orthorhombic BaTiO3, at 6 GPa by PBE (remark: without LO-TO splitting) → maximum zone-center phonon frequency (no LO-TO splitting) 519 1/cm [expt.: BaTiO3 (Amm2) at ambient pressure: highest zone-centre phonon = 532 cm⁻¹ (Raman scattering)]
Al2 B6 Fe1 [C2/m, No. 12] by MACE-MPA-0 (machine-learned potential) (remark: without LO-TO splitting) → maximum zone-center phonon frequency (no LO-TO splitting) 791 1/cm
Ba1 O6 Sr1 Zr2 [R3m, No. 160] by PBE (remark: without LO-TO splitting) → maximum zone-center phonon frequency (no LO-TO splitting) 789 1/cm
ordered Ga0.25Sc0.75N [P-43m, No. 215] by SevenNet-l3i5 (machine-learned potential) (remark: without LO-TO splitting) → maximum zone-center phonon frequency (no LO-TO splitting) 600 1/cm
CuPt-ordered InP0.5As0.5 [R3m, No. 160] by PBE+D3 (remark: without LO-TO splitting) → maximum zone-center phonon frequency (no LO-TO splitting) 299 1/cm
Si2 Ta1 Zr1 [R-3m, No. 166] by WC (remark: without LO-TO splitting) → maximum zone-center phonon frequency (no LO-TO splitting) 372 1/cm
ordered InP0.6As0.4 [R3m, No. 160] by GFN1-xTB (tight binding) (remark: without LO-TO splitting) → maximum zone-center phonon frequency (no LO-TO splitting) 347 1/cm
Ba1 S2 [I4/mmm, No. 139] by PBE+D3 (remark: without LO-TO splitting) → maximum zone-center phonon frequency (no LO-TO splitting) 476 1/cm [expt.: Ba1 S2 (C2/c): highest zone-centre phonon = 474 cm⁻¹ (nanostructure, Raman)]
Cd3HgZn2Te6 [Cm] by Stillinger-Weber (force field) (remark: without LO-TO splitting) → maximum zone-center phonon frequency (no LO-TO splitting) 259 1/cm
VSn3O8 [P2] by PET-OMat-S (machine-learned potential) (remark: without LO-TO splitting) → maximum zone-center phonon frequency (no LO-TO splitting) 697 1/cm
Cd3BiO8 [R-3m] by MACE-MPA-0 (machine-learned potential) (remark: without LO-TO splitting) → maximum zone-center phonon frequency (no LO-TO splitting) 484 1/cm
Ag1 Li2 Sn1 [F-43m, No. 216] by r2SCAN (remark: without LO-TO splitting) → maximum zone-center phonon frequency (no LO-TO splitting) 334 1/cm
Ag1 Cl6 Rb2 Sb1 [Fm-3m, No. 225] by PBEsol (remark: without LO-TO splitting) → maximum zone-center phonon frequency (no LO-TO splitting) 278 1/cm
Cu1 La1 O1 Se1 [P4/nmm, No. 129], -1.5% biaxial strain in the (110) plane, other dimensions held by PBEsol (remark: without LO-TO splitting) → maximum zone-center phonon frequency (no LO-TO splitting) 458 1/cm
B20 RuSi by PBEsol (remark: without LO-TO splitting) → maximum zone-center phonon frequency (no LO-TO splitting) 447 1/cm
Ga1 In2 P3 [Imm2, No. 44] by PBEsol (remark: without LO-TO splitting) → maximum zone-center phonon frequency (no LO-TO splitting) 361 1/cm
Ni3 Sb1 [P63/mmc, No. 194], +1.5% biaxial strain in the (0001) plane by LDA (remark: without LO-TO splitting) → maximum zone-center phonon frequency (no LO-TO splitting) 281 1/cm
Ni1 Si2 [Fm-3m, No. 225] by PBE (remark: without LO-TO splitting) → maximum zone-center phonon frequency (no LO-TO splitting) 314 1/cm
Ge3 Sr1 Ti1 Zn6 [P-6, No. 174] by PET-MAD-S 1.6 (machine-learned potential) (remark: without LO-TO splitting) → maximum zone-center phonon frequency (no LO-TO splitting) 231 1/cm
Ge1 Mg1 O2 [Pmn21, No. 31] by SevenNet-0 (machine-learned potential) (remark: doubtful: it relaxed to a cell whose proportions differ from the given one's by over 8%; without LO-TO splitting) → maximum zone-center phonon frequency (no LO-TO splitting) 762 1/cm
Mg2 Ni1 [I4/mcm, No. 140] by MACE-MPA-0 (machine-learned potential) (remark: without LO-TO splitting) → maximum zone-center phonon frequency (no LO-TO splitting) 265 1/cm
ZnO [P42/mnm], at 3 GPa by LDA (remark: without LO-TO splitting) → maximum zone-center phonon frequency (no LO-TO splitting) 630 1/cm [expt.: ZnO (P63mc) at ambient pressure: highest zone-centre phonon = 551.7 cm⁻¹ (single crystal, 10 K, inelastic neutron scattering)]
ordered PbSe0.5Te0.5 [P4/mmm, No. 123], -0.75% uniaxial strain along [110] by PET-OMAD-S (machine-learned potential) (remark: without LO-TO splitting) → maximum zone-center phonon frequency (no LO-TO splitting) 84 1/cm
As2 Ga1 Y1 [P3m1, No. 156] by MACE-MPA-0 (machine-learned potential) (remark: without LO-TO splitting) → maximum zone-center phonon frequency (no LO-TO splitting) 225 1/cm